MACE-MPA-0 (machine-learned potential) gives AlGaP$_2$O$_8$ (C2) a bulk elastic modulus of 16 GPa. As measured, Al0.5Ga0.5PO4 (alloy, C2221) has a bulk modulus of 19 GPa (synchrotron X-ray diffraction in a diamond anvil cell).
PBEsol predicts that In$_5$As$_4$Sb (I-4m2) has a bulk elastic modulus of 52 GPa.
PBEsol gives ThPTe (P4/nmm) a bulk elastic modulus of 86 GPa.
EAM (force field) predicts that Fe4Ni (Fmmm) has a bulk elastic modulus of 181 GPa. Experiment gives Fe0.8Ni0.2 (alloy, ε (hcp), P63/mmc) a bulk modulus of 171.8 GPa (high-pressure phase, extrapolated to zero pressure, diamond-anvil XRD).
PET-OMAD-S (machine-learned potential) gives Pt$_4$InSb (C2/m) a bulk elastic modulus of 155 GPa.
LDA gives BaSr$_3$F$_8$ (Pm-3m) a bulk elastic modulus of 85 GPa.
MACE-MPA-0 (machine-learned potential) gives Pd$_6$Ge$_2$Si (P-62m) a bulk elastic modulus of 160 GPa.
MACE-MPA-0 (machine-learned potential) gives Cd$_2$Zn$_2$SnGe$_3$O$_{12}$ (R3) a bulk elastic modulus of 85 GPa.
PET-MAD-S 1.6 (machine-learned potential) gives cubic GaAs a bulk elastic modulus of 63 GPa. Experimentally, it has a bulk modulus of 78.4 GPa (zincblende).
PET-OMAD-S+D3(BJ) (machine-learned potential) gives Mo3S5Se (Cm) a bulk elastic modulus of 78 GPa.
PET-OMAD-S (machine-learned potential) gives SnSiC2 (R3m) a bulk elastic modulus of 163 GPa.
PBE gives ZnSiO$_3$ (C2/m) a bulk elastic modulus of 109 GPa. Experiment gives ZnSiO3 (clinopyroxene P21/c) a bulk modulus of 68 GPa (high-pressure phase).